Computed values

At the r2SCAN level, a (010) slab of Ca2N2S [C2/c] (7.7 Å thick film) shows a work function Φ of 2.89 eV.
According to HSE06, a (100) slab of Cu4Al [P21/m] (8.4 Å thick film) has a work function Φ of 4.13 eV.
According to HSE06, a (010) slab of Y6ZnSe5 [C2/m] (18.2 Å thick film) has a work function Φ of 2.63 eV.
At the HSEsol level, a (100) slab of HfNbAg [P4/nmm] (5.1 Å thick film) shows a work function Φ of 3.71 eV.
At the r2SCAN level, the (001) surface of PdSe2 [Pa-3] (9.3 Å film) shows a work function Φ of 4.97 eV. Experimentally, PdSe2 (puckered pentagonal layered, Pbca) has a work function of 4.88 eV (film, 20 layers, Kelvin probe force microscopy).
According to HSE12s, the (10-10) surface of La6In2Al [P-62m] (14.6 Å film) has a work function Φ of 2.68 eV.
At the HSE06 level, a (11-20) slab of Mg3TiRh4 [R-3m] (10.9 Å thick film) shows a work function Φ of 4.14 eV.
According to WC, the (11-20) surface of Y5N [R-3m] (5.2 Å film) has a work function Φ of 2.19 eV.
According to PBEsol, a (100) film of FeCo2Pt (about 7 Å thick) has a work function Φ of 4.85 eV.
At the HSE06 level, a (001) slab of LaZrTe3 [C2/m] (9.4 Å thick film) shows a work function Φ of 4.51 eV.
According to r2SCAN, a (001) slab of Ti6CN2 [P42/mnm] (18.2 Å thick film) has a work function Φ of 3.03 eV.
According to r2SCAN, a (110) slab of HfRuCoAl [F-43m] (8.6 Å thick film) has a work function Φ of 4.33 eV.